Computed values

At the DFT (PBEsol) level, In$_{4}$Al$_{2}$P$_{5}$As [P3m1] (+1.6% biaxial strain in the (0001) plane, other dimensions held) shows a calculated smallest direct gap of 0.619 eV.
At the r2SCAN meta-GGA level, CrPt$_{5}$ [P4/mmm] (+0.5% biaxial strain in the (001) plane) (remark: doubtful: the run may have ended in a false, metastable or unconverged electronic or spin state) shows a net moment of 0.00 μB/atom.
According to MACE-MPA-0 (machine-learned potential), Pd$_{3}$Cu$_{7}$ [C2/m] (-1.2% uniaxial strain along [001]) has a volume of 13.1 Å³/atom.
At the r2SCAN meta-GGA level, HfNb$_{2}$N [P4/nmm] shows a calculated band gap of 0.00 eV.
According to r2SCAN meta-GGA, Hf$_{5}$Ir$_{4}$Pd [P4/mmm] has a calculated band gap of 0.00 eV.
At the DFT (PBEsol) level, RuAl$_{2}$ [I4/mmm] (-1.5% biaxial strain in the (100) plane) shows a volume of 13.4 Å³/atom.
According to DFT (PBEsol), Ba$_{2}$SrHf$_{3}$O$_{9}$ [P4/mmm] (at 3 GPa) has a calculated band gap of 3.70 eV.
At the EV93 level, Pb2ZnS3 [I4/mmm] shows a mean electron mass of 0.25 m_e.
At the r2SCAN meta-GGA level, PbO [Amm2] (remark: doubtful) shows a calculated band gap of 1.49 eV. In the lab, PbO (α, P4/nmm) shows a band gap of 1.96 eV (direct).
At the r2SCAN meta-GGA level, ZrTaRu$_{2}$ [P4/mmm] (+1.2% uniaxial strain along [100]) shows a lattice constant c of 6.601 Å, a density of 11.88 g/cm³, a mean distance to the nearest neighbour of 2.755 Å, a shortest distance from Ru to its first shell of neighbours of 2.725 Å, a longest distance from Ru to its first shell of neighbours of 3.500 Å and a mean transverse strain of -0.413 %.
According to MACE-MPA-0 (machine-learned potential), BaInSn$_{4}$ [Immm] has a shear modulus (Hill average) of 14.55 GPa, a Young's modulus (Hill average) of 38.08 GPa, a Poisson's ratio (Hill average) of 0.309, a longitudinal speed of sound in a polycrystal of 2.859 km/s, a transverse speed of sound in a polycrystal of 1.503 km/s and an elastic Debye temperature of 158.9 K.
According to HSE06 hybrid DFT, a free-standing 2D crystal of HfZrTi$_{2}$Se$_{8}$ has an electron affinity of 5.18 eV.
At the SCAN level, Hf$_{2}$Mn$_{3}$Ga [R$\bar{3}$m] (at 5 GPa) shows a volume of 13.7 Å³/atom.
According to r2SCAN meta-GGA, UAs [P63/mmc] (started as wurtzite) has an energy of formation of -0.86 eV/atom. Measurements on UAs (Fm-3m) find a formation enthalpy of -234.3 kJ/mol, or -1.214 eV/atom (298.15 K, National Bureau of Standards selected thermochemical value).
According to PET-MAD-S 1.6 (machine-learned potential), Hf$_{3}$Pd$_{2}$Al$_{3}$ [P$\bar{6}$2m] (-2% uniaxial strain along [1-100]) has a volume of 18.0 Å³/atom.
At the PBEsol+DMFT level, TaNb2WS8 [P-6m2] shows a largest lasting moment of a d shell in the paramagnet of 0.245 μB, a largest instantaneous moment of a d shell of 1.690 μB and a mass enhancement of the quasiparticles of 1.106.
At the HSE06 hybrid DFT level, AgAlS$_{2}$ [R3m] shows an energy of formation of -0.80 eV/atom.
At the rSCAN level, OsO$_{4}$ [I$\bar{4}$2m] (at 1 GPa) shows a mean electron mass of 1.86 m_e.
At the AM05 level, CuNi$_{2}$In [I$\bar{4}$m2] (remark: doubtful: it includes the strain energy of another functional's geometry) shows an energy of formation of 0.00 eV/atom.
At the evGW0@r²SCAN level, C$_{4}$H$_{4}$Cl$_{2}$ [P$\bar{1}$] shows a calculated smallest direct gap of 5.913 eV.
According to GW (G₀W₀@r²SCAN), Hg$_{2}$Be$_{3}$Se$_{3}$Te$_{2}$ [Cm] has a calculated band gap of 1.46 eV.
According to BEEF-vdW, In$_{2}$Ga$_{3}$P$_{4}$Sb [R3m] has an elastic constant C44 of 30.98 GPa, a Poisson's ratio (Hill average) of 0.258, a Vickers hardness (empirical estimate) of 5.039 GPa, a longitudinal speed of sound in a polycrystal of 4.758 km/s, a transverse speed of sound in a polycrystal of 2.719 km/s and an elastic Debye temperature of 306.9 K.
At the r2SCAN meta-GGA level, BaCaN$_{4}$ [C2] shows a lattice constant a of 6.668 Å, a lattice constant b of 4.159 Å, a lattice constant c of 6.929 Å, a density of 4.158 g/cm³, a mean distance to the nearest neighbour of 1.646 Å and a β of the conventional cell of 104.0 °.
According to DFT (PBEsol), ZnPtF$_{6}$ [P$\bar{3}$1c] has an elastic constant C33 of 93.91 GPa, an elastic constant C44 of 39.18 GPa, a Poisson's ratio (Hill average) of 0.264, a longitudinal speed of sound in a polycrystal of 3.579 km/s, a transverse speed of sound in a polycrystal of 2.026 km/s and an elastic Debye temperature of 291.1 K.